{"compound": "SrAgIn", "space_group": "#44", "system": "(001)-plane biaxial strain: -1.5%", "method": "r²SCAN", "maximum distance from Ag to its first-shell neighbors [Å]": 3.634, "strain along the (001) plane normal [%]": 1.533}
{"compound": "CsCuSe", "space_group": "#63", "system": "uniaxial strain ∥ [100]: +2.4%, transverse dimensions constant", "method": "PBEsol+U", "calculated minimum vertical band gap [eV]": 1.941}
{"compound": "ScPb", "space_group": "#63", "method": "HSE", "atomic volume [Å³ per atom]": 25.1}
{"compound": "Ba2AgP", "space_group": "#160", "method": "r²SCAN", "ΔHf [eV per atom]": -0.78}
{"compound": "HfSi2GeO8", "space_group": "#35", "system": "under 4.5 GPa", "method": "HSE", "calculated minimum vertical band gap [eV]": 4.763}
{"compound": "Ta2Si3C4Ge", "space_group": "I-4m2", "system": "-4.5% biaxial strain in the (110) plane", "method": "r²SCAN", "minimum optical phonon frequency ω_min at the Γ point (imaginary modes negative) [1/cm]": 32.35}
{"compound": "hexagonal Ga2S3", "system": "(0001)-plane biaxial strain: +2%", "method": "GGA-PBEsol", "atomic volume [Å³ per atom]": 22.1, "expt.": "unstrained Ga2S3 (Cc): volume = 21.34 Å³/atom (294 K, diffraction)"}
{"compound": "stannite Cu2ZnGeSe4", "space_group": "I-42m", "system": "-1.2% uniaxial strain along [100]", "method": "r²SCAN", "minimum optical phonon frequency ω_min at the Γ point (imaginary modes negative) [1/cm]": 62.43}